Calculated properties

When Sb (amorphous, IV, explosive) is measured, the formation enthalpy is 2.54 kcal/mol (298 K, relative to crystalline Sb III). When A7 Sb is calculated with r2SCAN+rVV10, the formation energy from the elements is 0.00 eV per atom.

When Nb4NiGe [I422] is calculated with r2SCAN meta-GGA, the atomic volume is 16.3 Å^3/atom.

When BaSrRuH6 [F-43m] is calculated with r2SCAN meta-GGA, the calculated density is 4.59 g/cm³, the decomposition energy (negative if stable) is 14 meV/atom and the cohesion energy is 3.35 eV per atom.

We ran DFT (PBEsol) on TiVTc4 (213) [P4/mmm] and found that its electron work function is 4.21 eV.

When SrPt2B2C [I4/mmm] is calculated with isotropic Eliashberg theory in r2SCAN, the isotropic Migdal–Eliashberg critical temperature is 0.0 K.

When rocksalt HfN is calculated with r2SCAN meta-GGA, the reflectance contrast between polarisations at 633 nm is 0 points.

We ran r2SCAN with the coupling to phonons on CaC6 [R-3m] and found that its r2SCAN electronic specific heat coefficient γ, including any spin-orbit correction is 6.08 mJ/(mol K²).

We ran r2SCAN with independent particles and HSE06's gap, where absorption reaches 1 per μm on Hg2WO4 [C2/c] (remark: by direct transitions alone, 0.24 eV above the indirect gap) and found that its photon energy at which the absorption coefficient reaches 1 μm⁻¹ is 3.50 eV.

Experimentally, Zn4B6O13 (I-43m) has a band gap of 5.82 eV (powder, absorption spectroscopy). When Zn4B6O13 [I-43m] is calculated with HSE06 hybrid DFT, the calculated bandgap energy is 5.46 eV.

When Pd3Ag2Au3 [I-4m2] (spin-orbit: if heavy) is calculated with the Boltzmann equation for a metal (r2SCAN, scaled by Ziman's formula, with PBEsol's spin-orbit correction), the phonon-limited resistivity at 77 K from the Ziman formula (r2SCAN, including any spin-orbit correction) is 0.64 uOhm cm.

When CuAl4Sb3Te2 [I-4m2] is calculated with r2SCAN meta-GGA, the total magnetic moment per atom is 0.00 μB/atom.

When InAl2BiSb2 (01-13) [P3m1] is calculated with r2SCAN+rVV10 (remark: may be polar), the surface energy is 0.69 J/m².

We ran r2SCAN meta-GGA on Sc4BeB3O2 [P-6m2] and found that its total magnetic moment per atom is 0.00 μB/atom.

We ran DFT (PBEsol) on Ho4Sb3 [I4/mmm] and found that its bulk modulus is 68 GPa.

When (SF3)(BF4) (Pnma) is measured, the volume is 13.77 Å³/atom (diffraction). We ran HSE06+D3 on (SF3)(BF4) [P63mc] and found that its atomic volume is 16.4 Å^3/atom.

When Li3Ni3TaO7 [R3] (temperature: 300) is calculated with Boltzmann equation in r2SCAN+U, the mode-averaged phonon linewidth normalized by frequency at 300 K in r2SCAN with a Hubbard U correction is 2.3 %.